Computed values

ordered Ca<sub>0.5</sub>Sr<sub>0.5</sub>Hf<sub>0.5</sub>Zr<sub>0.5</sub>O<sub>3</sub> (space group F-43m, #216) | HSE06@PBE | computed smallest direct gap 5.402 eV
LuGa<sub>2</sub>AlS<sub>6</sub> (space group R3, #146) | HSE06@PBE | computed smallest direct gap 2.017 eV
PbSi<sub>5</sub>C<sub>6</sub> (space group P3m1, #156) | r2SCAN+D3(BJ) | computed smallest direct gap 1.256 eV
Pb<sub>3</sub>S<sub>2</sub>Se (space group C2/m, #12), +1.5% shear strain between [001] and [010] | LDA | computed smallest direct gap 0.285 eV
Li<sub>2</sub>W<sub>2</sub>O<sub>7</sub> (space group P-1, #2), +2% biaxial strain in the (001) plane, other dimensions held | HSE06@PBE | computed smallest direct gap 5.433 eV [lab value: unstrained Li2W2O7 (P-1): band gap = 4.03 eV (powder, UV-Vis diffuse reflectance)]
ordered Sc<sub>0.5</sub>Al<sub>0.5</sub>N (space group I4<sub>1</sub>/amd, #141), +1.6% biaxial strain in the (001) plane, other dimensions held | PBEsol | computed smallest direct gap 0.965 eV
ordered Hf<sub>0.5</sub>Zr<sub>0.25</sub>Ti<sub>0.25</sub>O<sub>2</sub> (space group Amm2, #38) | TPSS | computed smallest direct gap 2.949 eV
NaNbN<sub>2</sub> (space group R-3m, #166), +2% uniaxial strain along [1-100], other dimensions held | PBE0@PBE | computed smallest direct gap 3.006 eV